Calculated properties

crystal; symmetry; case; experiment; functional; remark; result
Cu2In2Sn; P-3m1; -; -; DFT-PBEsol; -; "DOS within ~0.2 eV of E_F 0.321 states/eV per atom; Drude plasma energy ħω_p averaged over directions 7.394 eV; intraband plasma energy for polarisation parallel to the basal plane 7.237 eV; Drude plasma energy ħω_p along the c axis 7.698 eV; directionally averaged resistivity–mean free path product 10.31 10⁻¹⁶ Ω m²; in-plane ρλ product 10.69 10⁻¹⁶ Ω m²"
WTaGe; P4/nmm; -; -; DFT-PBEsol; -; "DOS within ~0.2 eV of E_F 0.670 states/eV per atom; Drude plasma energy ħω_p averaged over directions 4.302 eV; intraband plasma energy for polarisation parallel to the basal plane 4.864 eV; Drude plasma energy ħω_p along the c axis 2.864 eV; directionally averaged resistivity–mean free path product 11.98 10⁻¹⁶ Ω m²; in-plane ρλ product 9.737 10⁻¹⁶ Ω m²"
In6ScY; P4/mmm; -; -; DFT-r2SCAN; -; DOS within ~0.2 eV of E_F 0.516 states/eV per atom
TaWTiC3; Imm2; -; -; mBEEF; -; DOS within ~0.2 eV of E_F 0.332 states/eV per atom
Al3N2As; I-4m2; on the lattice of Al3N2P; -; MVS; -; DOS within ~0.2 eV of E_F 0.037 states/eV per atom
CoBiS; Pmn21; -; -; r2SCAN+SOC; -; DOS within ~0.2 eV of E_F 0.299 states/eV per atom
Mo5TiSb2; P-4m2; cell parameters taken from TiV5Sb2; -; DFT-HSE06; -; DOS within ~0.2 eV of E_F 0.384 states/eV per atom
AlPtTi6; Pm-3; -; -; r2SCAN+SOC; -; DOS within ~0.2 eV of E_F 1.330 states/eV per atom
SnInAgMg; P3m1; cell parameters taken from MgPdInSn; -; DFT-PBEsol; -; "DOS within ~0.2 eV of E_F 0.294 states/eV per atom; mean Fermi velocity ⟨v_F⟩ 9.144 10⁵ m/s; Drude plasma energy ħω_p averaged over directions 5.746 eV; intraband plasma energy for polarisation parallel to the basal plane 5.871 eV; Drude plasma energy ħω_p along the c axis 5.487 eV; directionally averaged resistivity–mean free path product 15.30 10⁻¹⁶ Ω m²"
AgBrCl; P2_1/m; ε_[010] = +2%, uniaxial; -; vdW-DF3-opt2; -; DOS within ~0.2 eV of E_F 0.714 states/eV per atom
AlFe; Imma; (001)-plane biaxial strain: +2%; unstrained AlFe (Pm-3m): ordered moment 0 μB (for Fe); DFT-PBEsol; -; "DOS within ~0.2 eV of E_F 0.771 states/eV per atom; mean Fermi velocity ⟨v_F⟩ 3.060 10⁵ m/s; spin polarization near the Fermi level -39.15 %; maximum local spin moment 1.903 Bohr magnetons; energy relative to the unstrained structure 8.547 meV/atom; average in-plane normal stress (+ tensile, − compressive) 5.445 GPa"
VHfB2; Amm2; -; -; DFT-HSE06; -; "DOS within ~0.2 eV of E_F 0.336 states/eV per atom; mean Fermi velocity ⟨v_F⟩ 4.960 10⁵ m/s"
Zn2Ag2Y; I4/mmm; +2.4% biaxial strain in (110), no Poisson relaxation; -; WC; -; "DOS within ~0.2 eV of E_F 0.542 states/eV per atom; energy relative to the unstrained structure 14.27 meV/atom; average in-plane normal stress (+ tensile, − compressive) 4.852 GPa"
PtSnS3Te; P3m1; -; -; rVV10; -; DOS within ~0.2 eV of E_F 0.441 states/eV per atom
Cu4CaP2; R-3m; -; -; rMS-RPBEl; -; DOS within ~0.2 eV of E_F 0.203 states/eV per atom
W2VNb; Fm-3m; -; -; r2SCAN+rVV10; -; "DOS within ~0.2 eV of E_F 0.744 states/eV per atom; mean Fermi velocity ⟨v_F⟩ 6.140 10⁵ m/s"
Ta3Ir4Cu; Pmmm; -; -; DFT-r2SCAN; -; DOS within ~0.2 eV of E_F 0.746 states/eV per atom
Zn2Au3; Immm; -; -; rev-vdW-DF2; -; DOS within ~0.2 eV of E_F 0.246 states/eV per atom
Al3In2CuY3; P-62m; -; -; SCAN; -; DOS within ~0.2 eV of E_F 0.439 states/eV per atom
In2Cu3Ni; P-3m1; +2.4% biaxial strain in (10-10), no Poisson relaxation; -; LDA (VWN); -; DOS within ~0.2 eV of E_F 0.312 states/eV per atom
Pd5Ag; P4/mmm; -; -; DFT-PBEsol; -; DOS within ~0.2 eV of E_F 1.707 states/eV per atom
Cu3TaTi4; P4/mmm; -; -; DFT-PBEsol; doubtful; DOS within ~0.2 eV of E_F 1.255 states/eV per atom
TiZrSi; Ima2; -; -; rSCAN; -; DOS within ~0.2 eV of E_F 0.479 states/eV per atom
MoTa2Ti; P4/mmm; -; -; DFT-HSE06; -; "DOS within ~0.2 eV of E_F 1.001 states/eV per atom; mean Fermi velocity ⟨v_F⟩ 4.736 10⁵ m/s"